Calculations on Ga1 Ru1 Sr2 (R3m) (at a pressure of 3 GPa) with PET-OMAD-S (machine-learned potential) (remark: without LO-TO splitting) yield a maximum zone-center phonon frequency (no LO-TO splitting) of 275 1/cm. Calculations on Fe2 Mn1 Pd3 (P4/mmm) (fixed MnFe2Co3 cell) with r²SCAN (remark: without LO-TO splitting) yield a maximum zone-center phonon frequency (no LO-TO splitting) of 324 1/cm. Calculations on Rh2 W1 (Immm) with HSE06 (remark: without LO-TO splitting) yield a maximum zone-center phonon frequency (no LO-TO splitting) of 235 1/cm. With HSE06, we obtain for Pb5 Se4 Te1 (R-3m) (+2% (0001) biaxial strain) (remark: without LO-TO splitting) a maximum zone-center phonon frequency (no LO-TO splitting) of 142 1/cm. Calculations on 2H-WSe2 with rVV10 (remark: without LO-TO splitting) yield a maximum zone-center phonon frequency (no LO-TO splitting) of 290 1/cm. In experiments on it, the highest zone-centre phonon is 310 cm⁻¹ (resonant Raman scattering). Calculations on Al1 Nb1 O4 (I4_1md) with r²SCAN (remark: without LO-TO splitting) yield a maximum zone-center phonon frequency (no LO-TO splitting) of 866 1/cm. With LDA, we obtain for rhombohedral Sb2Te3 (+0.8% [1-100] uniaxial strain) (remark: without LO-TO splitting) a maximum zone-center phonon frequency (no LO-TO splitting) of 166 1/cm. Measurements on unstrained Sb2Te3 (rhombohedral layered tetradymite type, R-3m) find a highest zone-centre phonon of 165.3 cm⁻¹ (single crystal, 300 K, Raman spectroscopy). Calculations on Cu2 Ti1 (P6/mmm) with PBEsol (remark: without LO-TO splitting) yield a maximum zone-center phonon frequency (no LO-TO splitting) of 249 1/cm.